Computed values

formula, symmetry, case, functional, result, lab value
TaCu₃Al₂, P4/mmm, -, PBEsol, basal-plane resistivity scaling figure of merit (ρ_0λ) 9.781 10⁻¹⁶ Ω m²; ρ_0λ along c 23.54 10⁻¹⁶ Ω m²; VRH Poisson's ratio 0.287; isotropic aggregate V_P 5.454 km/s; polycrystalline shear wave velocity 2.981 km/s; Debye temperature from elastic wave velocities 417.5 K, -
Ti₄C₅, I4/m, at the lattice parameters of Ti₄O₅, LDA, mean density of states in a window of roughly ±0.2 eV centred on E_F 0.360 states/eV per atom, -
Ti2Al3, P4/m, -, PBEsol, room-temperature resistivity 31.5 μΩ·cm, -
Ca₂AgSb, Fm3̄m, -, PET-MAD-S 1.6+D3(BJ) (machine-learned potential), bulk modulus 42 GPa, -
Ca2CuO4, I4/mmm, on the lattice of Sr2CuO4, TM, mean density of states in a window of roughly ±0.2 eV centred on E_F 0.533 states/eV per atom, -
Ba₂BN₂Cl, R3̄m, -, PBEsol, formation energy -1.52 eV/atom, -
HfZrTiN2, R3m, -, PET-OMAD-S (machine-learned potential), elastic constant C44 90.04 GPa; VRH Poisson's ratio 0.277; isotropic aggregate V_P 6.084 km/s; polycrystalline shear wave velocity 3.381 km/s; Debye temperature from elastic wave velocities 477.6 K, -
Ti₂W₃S₄Se₆, P3m1, -, r2SCAN+rVV10, elastic constant C33 43.52 GPa; elastic constant C44 15.02 GPa; VRH Poisson's ratio 0.213, -
CaScNi₂Al₄, Amm2, at the lattice parameters of YScNi₂Al₄, HISS+SOC, mean density of states in a window of roughly ±0.2 eV centred on E_F 0.375 states/eV per atom, -
hexagonal FeGe, P6/mmm, -3.6% axial strain in the [11̄00] direction, PBEsol+DMFT, max. long-lived d moment (PM state) 1.512 Bohr magnetons; maximum equal-time d-shell moment 2.133 Bohr magnetons, -
ZrO₂, C2/m, -, r²SCAN, volume per atom 14.9 Å3/atom, ZrO2 (P21/c): volume = 11.88 Å³/atom (diffraction)
ordered Hg₀.₂₅Mg₀.₇₅O, P4̄m2, -, HSEsol+SOC, average electron effective mass 0.36 m0, -